Simulation summary

crystal; space group; case; measured; functional; remark; result
C4 Ge3 Pb3; No. 160; -; -; DFT (r2SCAN); -; V/N 18.0 Å³ per atom
TaPt2Se3Te3; Cm; at 4 GPa; -; r2SCAN+D3(BJ)-ATM+SOC; -; calculated band-gap energy 0.00 eV
Au2 Nb3; No. 139; uniaxially strained by +1.5% along [001]; unstrained Au2 Nb3 (I4/mmm): volume = 17.34 Å³/atom (diffraction); PET-OMAD-S (machine-learned potential); -; V/N 17.3 Å³ per atom
Ca2AlCrF10; P-1; at 6 GPa; -; DFT-PBEsol; -; largest single-site spin moment (m_max) 2.788 μB
Al1 Rh1 Sr2; No. 160; -; -; DFT (r2SCAN); -; "electronic density of states near the Fermi level (within about 0.2 eV) 0.679 states/eV per atom; average Fermi velocity 4.554 10⁵ m/s"
Bi2 P2 Ti3 Zr1; No. 187; 10 GPa; -; DFT (r2SCAN); -; "a-axis lattice constant 3.626 angstrom; c-axis lattice parameter 25.51 angstrom; volumetric mass density 8.172 g/cm³; mean distance to the closest neighbouring atom 2.534 angstrom; shortest Bi–neighbor distance in the first coordination shell 2.827 angstrom; first-shell Bi bond distance (max.) 2.945 angstrom"
Re2Se3Te; P3m1; -; -; LAK; -; electronic density of states near the Fermi level (within about 0.2 eV) 0.957 states/eV per atom
C12H4I4O2S4; P-1; -; volume = 17.76 Å³/atom (300 K, diffraction); rVV10; -; V/N 16.7 Å³ per atom
As1 Cs1 Na2; No. 59; -; -; MACE-MPA-0 (machine-learned potential); -; ΔEf -0.38 eV per atom
Ge6 Ni6 Ti1; No. 191; -; -; DFT-PBEsol; -; "electronic density of states near the Fermi level (within about 0.4 eV) 0.638 states/eV per atom; spin polarization P close to the Fermi level -0.61 %; polycrystalline shear modulus in the Voigt-Reuss-Hill approximation 77.16 GPa; Young's modulus (Voigt–Reuss–Hill average) 201.3 GPa; c11 250.2 GPa; c12 117.1 GPa"
VPd3; Pm-3m; +1.5% uniaxial strain along [001]; unstrained VPd3 (I4/mmm): volume = 14.34 Å³/atom (diffraction); MEAM (force field); -; V/N 14.5 Å³ per atom
Br6 K2 V1; No. 225; AFM, alternating (001) planes; -; DFT-PBEsol; -; net magnetic moment μ 0.00 μB/atom
Br3 Hg1; No. 5; -; -; DFT-PBEsol; -; "volumetric mass density 5.134 g/cm³; mean distance to the closest neighbouring atom 2.598 angstrom; a-axis lattice constant 12.10 angstrom; lattice parameter b 6.287 angstrom; c-axis lattice parameter 8.903 angstrom; ∠(a, c) of the conventional cell 122.7 deg"
As7 Ga6 In1; No. 146; -; -; DFT (r2SCAN); -; hole effective mass (harmonic mean over directions) 0.106 m_e
Ga2 Ir1; No. 12; -; -; TM; -; electronic density of states near the Fermi level (within about 0.2 eV) 0.243 states/eV per atom
C16H16N2Te4; No. 2; -; -; rVV10; -; V/N 12.3 Å³ per atom
Mg3 O4 Zn1; No. 47; (100)-plane biaxial strain: -1%; -; DFT-PBEsol; -; calculated Eg^dir 3.570 eV
Gd3 O1 Ti1; No. 115; -; -; DFT (r2SCAN); doubtful; ΔEf -1.07 eV per atom
Li1 O6 Pb2 Sc1; No. 146; -; -; AM05; doubtful: it includes the strain energy of another functional's geometry; ΔEf -1.76 eV per atom
Bi1 La4 S7; No. 115; 1 GPa; -; DFT (LDA); -; electronic density of states near the Fermi level (within about 0.4 eV) 0.216 states/eV per atom
ZrSn2; P6422; -; -; hybrid DFT (HSE06); -; calculated band-gap energy 0.00 eV
Mo5 N3 W1; No. 156; +3% biaxial (0001) strain at constant perpendicular cell length; -; DFT (r2SCAN); -; "electronic density of states near the Fermi level (within about 0.2 eV) 0.586 states/eV per atom; energy relative to the unstrained structure 47.24 meV/atom; mean in-plane stress σ∥ (positive = tensile) 19.59 GPa"
Ca1 H2 S2; No. 164; -; -; HSE06+BSE; -; "binding energy of the first direct exciton 1.014 eV; energy of the lowest optically active exciton 4.089 eV; BSE refractive index at 589 nm 2.055"
Ge1 Se2 Si1 Y4; No. 65; -; -; DFT-PBEsol; -; V/N 23.5 Å³ per atom
Nb1 Pt2 W1; No. 65; -; -; DFT (r2SCAN); -; calculated band-gap energy 0.00 eV
Ag3 N1 O4; No. 215; -; -; AM05; without LO-TO splitting; top zone-centre optical mode 824 cm⁻¹
P2 Se3; No. 164; -; -; DFT (LDA); -; "c44 9.13 GPa; νH 0.291"
Ba2 Co1 Li1 N1; No. 123; constrained to the Ba2CoAgN lattice; -; hybrid DFT (HSE06); doubtful: the cells may be in different spin or electronic states, so their differences needn't come from the stated change; "electronic density of states near the Fermi level (within about 0.2 eV) 0.435 states/eV per atom; c11 94.49 GPa; c12 17.16 GPa; c13 6.17 GPa; c33 -48.67 GPa; c44 6.88 GPa"
CsInSe; P4/nmm; -; -; M08-HX; -; "strong-absorption edge at α = 10 × 10⁴ cm⁻¹ 3.388 eV; 589 nm reflectivity 18.09 %; real part of the complex refractive index at 589 nm 2.480; extinction coefficient k at 589 nm 0.000; real part of the complex refractive index at 193 nm 1.518; extinction coefficient k at 193 nm 2.281"
MgBeZn2S4; I-42m; -; -; DFT-PBEsol; -; V/N 18.6 Å³ per atom
ScPdSn; P-62m; -1% uniaxial strain along [0001]; -; PET-OMat-S (machine-learned potential); -; V/N 19.8 Å³ per atom
Sb6 Se3 Te1; No. 6; (100)-plane biaxial strain: +3.6%; -; hybrid DFT (HSE06); -; electronic density of states near the Fermi level (within about 0.2 eV) 0.299 states/eV per atom